{"compound": "Hf2MoPb2Zr(0 0 1)", "space_group": "Immm, No. 71", "system": "7.6 Å film", "method": "GGA-PBE", "work function [eV]": 4.18}
{"compound": "Ga2InN3", "space_group": "P63mc, No. 186", "system": "neutral gallium vacancy defect (site 1 of 2), 36-atom cell", "method": "GGA-PBEsol", "mean outward shift of the defect site's first shell of neighbours [Å]": 0.273, "largest shift of a host atom [Å]": 0.377}
{"compound": "CdMgO3Zn", "space_group": "P3m1, No. 156", "system": "copper at the zinc position (site 1 of 2), 25% Cu", "method": "PBEsol+U", "calculated gap between filled and empty levels [eV]": 0.000}
{"compound": "ordered Co2Hf0.5Zr0.5Si2", "space_group": "C2/m, No. 12", "method": "r²SCAN", "shortest distance between two atoms [Å]": 2.216}
{"compound": "GaSe", "space_group": "P-6m2", "system": "sheet, 2 layers", "method": "HSE06@PBE", "electron affinity [eV]": 3.60, "experimental value": "GaSe (phase not stated): electron affinity 3.35 eV"}
{"compound": "calcium zirconium sulfide (CaZrS3)", "space_group": "Pnma, No. 62", "method": "GGA-PBEsol", "formation energy [eV per atom]": -1.82}
{"compound": "magnesium tantalate (MgTa2O6)", "space_group": "P42/mnm, No. 136", "system": "(1 0 0) facet, 7.1 Å film", "method": "HSE06@PBE", "calculated smallest direct gap [eV]": 5.243, "experimental value": "MgTa2O6 (P42/mnm): optical gap 4.28 eV (at an unstated temperature, from the absorption edge in transmission, on a single crystal)"}
{"compound": "Au3Cr(1 1 1)", "space_group": "Pm-3m, No. 221", "system": "7.0 Å film", "method": "GGA-PBEsol", "spin polarisation near the Fermi level [%]": 35.99, "largest spin moment on one atom [μB]": 3.779}
{"compound": "CaGe2", "space_group": "P63mc", "system": "(10-10) surface, 13.8 Å film", "method": "SevenNet-0 (machine-learned potential)", "surface energy [J/m²]": 0.65}
{"compound": "F5O7V6", "space_group": "Amm2, No. 38", "system": "neutral interstitial carbon, 36-atom cell", "method": "GGA-PBEsol", "largest shift of a host atom [Å]": 0.736}
{"compound": "ordered Cd0.5Hg0.5Te", "space_group": "P-4m2, No. 115", "method": "GGA-PBEsol", "highest zone-centre vibration of the computed cell [cm⁻¹]": 148.0, "energy of mixing from CdTe and HgTe in the F-43m structure [meV/atom]": 4.021}
{"compound": "C3Ge4Sn", "space_group": "P3m1, No. 156", "system": "neutral germanium vacancy defect (site 4 of 4), 32-atom cell, from the pure elements", "method": "SevenNet-0 (machine-learned potential)", "formation energy [eV]": 0.35}
{"compound": "WC-type VN", "space_group": "P-6m2", "system": "(11-20) surface, 9.5 Å film", "method": "DFT-LDA", "calculated band gap [eV]": 0.00, "experimental value": "bulk VN (NaCl type, Fm-3m): band gap 0 eV (a metal, no gap)"}
{"compound": "ordered Sn0.2Si0.8C", "space_group": "P3m1, No. 156", "system": "neutral silicon vacancy defect (site 2 of 4), 30-atom cell", "method": "HSE03", "remark": "doubtful: the moment doesn't fit the electron count, so bands are partly filled on this k-mesh", "calculated widest gap near the Fermi level [eV]": 0.387, "calculated gap between filled and empty levels [eV]": 0.000, "net spin moment of the cell [μB]": 1.111, "largest spin moment on one atom [μB]": 0.363}
{"compound": "Cu2ScZr(1 1 0)", "space_group": "P4/mmm, No. 123", "system": "4.5 Å film", "method": "r²SCAN", "remark": "doubtful: it includes the strain energy of another functional's geometry", "surface energy [J/m²]": 1.49}
{"compound": "α-tin selenide", "system": "isolated sheet, 3 layers", "method": "GGA-PBE", "electron affinity [eV]": 3.78, "experimental value": "SnSe (orthorhombic (GeS-type, Pnma)): electron affinity 4.03 eV ((100) face, photoemission plus optical absorption)"}